Calculated properties

| crystal | symmetry | case | theory | result | observed |
|---|---|---|---|---|---|
| Fe2Gd5B6 | R-3m | - | PBE+U | largest spin moment on one atom 7.030 μB | - |
| CaMnNiO4 | Pmmn | - | r²SCAN | largest spin moment on one atom 2.880 μB | - |
| NiCoF4 | Cmmm | - | PBEsol | largest spin moment on one atom 2.604 μB | - |
| Pt6Eu2As3 | I41/amd | - | PBE+U | largest spin moment on one atom 6.700 μB | - |
| MoO2 | Fm-3m | in the RhO2 lattice | LAK | largest spin moment on one atom 1.852 μB | - |
| KMnBi | P4/nmm | - | r²SCAN | largest spin moment on one atom 4.274 μB | ordered moment 4.5 μB (for Mn, give or take 0.1, at 8.5 K, by neutron diffraction, on a powder) |
| TiVO4 | P21/m | - | PBEsol | largest spin moment on one atom 0.650 μB | - |
| CoMoP | Pnma | - | PBE | largest spin moment on one atom 0.000 μB | - |
| Mn2BiScO6 | R3 | uniaxial [0001] strain of +3.6%, laterally clamped | PBE | largest spin moment on one atom 3.567 μB | - |
| Co3VTi2Si3 | Amm2 | - | PBE | largest spin moment on one atom 0.540 μB | - |
| HgNiF3 | Pm-3m | opposite spins on successive (111) layers | HSE06 | largest spin moment on one atom 1.763 μB | - |
| HfFeLi2F8 | I-4 | - | r²SCAN | largest spin moment on one atom 3.730 μB | - |
| V2FeMg2O8 | Cmce | - | PBE+U | largest spin moment on one atom 3.720 μB | - |
| MnZrO3 | R3c | - | PBE+U | largest spin moment on one atom 4.590 μB | - |
| EuFe2PAs | I4mm | -0.8% uniaxial strain along [100] | PBE | largest spin moment on one atom 6.493 μB; energy relative to the unstrained cell 0.522 meV/atom; uniaxial stress, positive in tension -1.317 GPa | - |
| VO2 | I4/m | under an applied pressure of 5 GPa | HSE03 | largest spin moment on one atom 0.786 μB | - |